First-principles data

Compound	Space group	System	Method	Remark	Result	measured
monoclinic Ge4NiOsY2	#6	-	HSEsol	-	mean density of states in a window of roughly ±0.4 eV centred on E_F 0.390 states/eV per atom	-
monoclinic Ge9Si5	#8	neutral Si self-interstitial, in the silicon-rich limit, using a cell of 42 atoms	DFT (PBEsol)	-	formation energy E_f 3.48 eV	-
Sn5Ge7	P-4m2	Ga substituting for Ge (site 4 of 4), 1 in 14	DFT (PBEsol)	-	mean density of states in a window of roughly ±0.4 eV centred on E_F 0.157 states/eV per atom	-
NaScS2	R-3m	-	DFT (PBEsol)	-	ΔH_f -1.80 eV atom⁻¹	-
trigonal Co3Ni2Pd	#156	-	MACE-MPA-0 (machine-learned potential)	-	volume per atom 11.8 Å^3/atom	-
(1 1 0)-oriented tetragonal Al5Ni2Pt2Ru surface	#99	film thickness 4.2 Å	PET-OMat-S (machine-learned potential)	-	E_surf 1.47 J m-2	-
(1 0 0)-oriented orthorhombic ClLaSe surface	#62	film thickness 18.8 Å	hybrid DFT (HSE06)	-	calculated E_gap 1.98 eV	-
hexagonal BLaNi3Pd	#191	neutral Pd-on-La antisite (18-fold site), supercell size: 36 atoms	HSE12	-	mean density of states in a window of roughly ±0.4 eV centred on E_F 0.201 states/eV per atom	-
Y3RhGa3Si2	P-62m	(10-10) surface, 17.7 Å film	DFT (r2SCAN)	-	mean nearest-neighbour (NN) spacing 2.696 angstrom; separation of the film's two opposite outermost atomic planes 16.60 angstrom; shortest interatomic distance 2.574 angstrom	-
CdZn6O7	C2	neutral H interstitial, 28-atom cell, from the pure elements	GAM	doubtful: it includes the strain energy of another functional's geometry	formation energy E_f 1.20 eV	-
tetragonal Bi4Ca2MgZn	#119	neutral interstitial O, 32-atom supercell, referenced to the pure elements	SevenNet-l3i5 (machine-learned potential)	-	formation energy E_f -3.14 eV	-
NbRh4Al5	P4/mmm	(110) surface, 4.2 Å film	HISS	doubtful: the k-mesh, or the interpolation on it, may be too coarse	work function φ 4.58 eV	-
In4N3As	Pmm2	Ge substituting for In (next to 2 N), 1 in 16	OFR2	doubtful: it includes the strain energy of another functional's geometry	substitution energy E_sub 0.44 eV	-
ScAu5	P-62m	Cd substituting for Au (next to 10 Au and 2 Sc), 1 in 30	hybrid DFT (HSE06)	-	mean density of states in a window of roughly ±0.4 eV centred on E_F 0.416 states/eV per atom	-
monoclinic BiLa6Se5	#12	Te incorporated on the Se sublattice (site 1 of 3), 1 of 15 replaced	DFT (r2SCAN)	-	mean density of states in a window of roughly ±0.4 eV centred on E_F 0.576 states/eV per atom	-
monoclinic Ga2Te5	#12	freestanding sheet, 1-layer-thick film	r2SCAN+D3(BJ)	-	E_vac − E_CBM 3.99 eV	-
AgCu8Pt3	-	(001)-oriented film, roughly 13 Å in thickness, a {111} face of the cubic parent, outermost copper substituted with cobalt	hybrid DFT (HSE06)	doubtful: the cells may differ in a second way, such as a distortion that only some of them made, so their differences needn't come from the stated change	work function φ 4.79 eV	-
trigonal AsMo	#156	neutral Mo self-interstitial, supercell size: 36 atoms	DFT (LDA)	-	mean density of states in a window of roughly ±0.4 eV centred on E_F 0.526 states/eV per atom	-
(1 0 0)-oriented tetragonal B2RuTi2 surface	#127	film thickness 5.8 Å	r2SCAN+rVV10	-	mean density of states in a window of roughly ±0.2 eV centred on E_F 0.717 states/eV per atom	-
monoclinic S5SeSn2Zr	#8	freestanding sheet, 1-layer-thick film	rVV10	-	energy of cleavage 0.34 J m-2	-
Cs2BaThS4	P2/m	-	hybrid DFT (HSE06)	-	calculated widest band gap in the vicinity of the Fermi level 3.030 eV; calculated occupied-unoccupied gap 3.030 eV	-
(0 1 0)-oriented monoclinic AlIn4N5 surface	#8	film thickness 6.9 Å	r2SCAN+D3(BJ)	-	ionization potential 5.36 eV	-
trigonal Ga2Mg3PdY3	#157	-	r2SCAN+SOC	-	mean density of states in a window of roughly ±0.4 eV centred on E_F 0.670 states/eV per atom	-
WPt2Ge3	Pmc21	(110) surface, 10.1 Å film	DFT (LDA)	-	mean density of states in a window of roughly ±0.2 eV centred on E_F 0.413 states/eV per atom	-
tetragonal Mg2NdSi2	#123	-	SevenNet-0 (machine-learned potential)	-	volume per atom 21.1 Å^3/atom	-
(1 1 0)-oriented tetragonal PtRh2V3 surface	#123	film thickness 7.6 Å	HSEsol	-	mean density of states in a window of roughly ±0.2 eV centred on E_F 0.743 states/eV per atom	-
monoclinic Hg3MgTe5Zn	#8	neutral Te vacancy (site 4 of 5), supercell size: 30 atoms	DFT (r2SCAN)	-	average outward movement of the atoms coordinating the defect site -0.385 angstrom; maximum host-atom displacement 0.827 angstrom	-
FePt3Ni4	Immm	(010) surface, 5.6 Å film	DFT (r2SCAN)	doubtful	spin polarization near E_F -76.38 %	-
HfNbCS	P-6m2	(11-20) surface, 8.3 Å film	DFT (PBEsol)	-	mean nearest-neighbour (NN) spacing 2.259 angstrom; separation of the film's two opposite outermost atomic planes 7.132 angstrom; shortest interatomic distance 2.099 angstrom	-
(1 0 0)-oriented tetragonal As4Ga5Sb surface	#82	film thickness 9.1 Å	DFT (PBEsol)	-	E_surf 0.87 J m-2	-
cubic Laves phase Co2Nb	-	Rh incorporated on the Co sublattice, 1 of 16 replaced	DFT (PBEsol)	-	substitution energy E_sub 0.01 eV	-
tetragonal LaO4V	#141	Fe incorporated on the vanadium sublattice, 1 of 6 replaced	DD-r2SCANH	-	calculated widest band gap in the vicinity of the Fermi level 3.315 eV; calculated occupied-unoccupied gap 3.315 eV; net spin magnetisation per cell 3 Bohr magnetons; max. atomic spin moment m_s 2.522 Bohr magnetons	LaO4V (P21/c): optical gap = 3.4 eV (roughly, from a Tauc plot that assumes an indirect gap, at room temperature, by diffuse reflectance, on a polycrystal)